Simulation summary

## α-tin monoxide, +3% biaxial (001) strain at constant perpendicular cell length
LDA results
min. optical phonon freq. at Γ (imag. as negative): 112.1 cm^-1

## hafnium silicate (HfSiO4) (#113)
PBEsol results
E_f: -3.1 eV atom⁻¹
experiment: HfSiO4 (hafnon (zircon structure), I41/amd): formation enthalpy -2050.6 kJ/mol, or -3.5422 eV/atom (298 K, drop solution calorimetry)

## barium lead titanium oxide Ba2PbTi3O9 (#35)
PBEsol results
reciprocal of the direction-averaged inverse hole effective mass: 0.818 m_e

## lead hafnium niobium oxide Pb2HfNbO6 (#99), at p = 9 GPa
PBE results
ρ: 9.734 g/cc
average nearest-neighbor distance ⟨dNN⟩: 2.180 Å
minimum distance from Pb to any other atom: 2.867 Å

## europium rhodium antimonide Eu12Rh5Sb (#71)
PBE+U results
E_f: -0.4 eV atom⁻¹

## B1 cadmium sulfide
AM05 results
mean atomic volume: 20 Å3/atom
experiment: CdS (F-43m): volume 24.81 Å³/atom (diffraction)

## ordered Hf0.5Zr0.5B (#26)
PBEsol results
density of states N(E) averaged over approximately EF ± 0.2 eV: 0.554 states/eV per atom

## In2PBr (#160)
PBEsol+D3 results
mean atomic volume: 30 Å3/atom

## BaO (P4/nmm)
optB88-vdW results
remark: doubtful: the cell is unstable against strain in DFT
C11: 54.00 GPa
C12: 130.7 GPa
C13: 16.39 GPa
C33: 69.70 GPa
C44: 16.39 GPa

## IrCo2NiGe2 (P-4m2)
SevenNet-l3i5 (machine-learned potential) results
bulk modulus: 172 GPa

## ThCr2Si2-type BaCo2As2
LDA results
density of states at the Fermi level: 0.794 states/eV per atom
DOS spin polarization near EF: 18.67 %
maximum local spin moment: 0.434 μB

## barium strontium titanium oxide Ba2SrTi3O9 (#123)
LDA results
remark: doubtful: it includes the strain energy of another functional's geometry
E_f: -3.5 eV atom⁻¹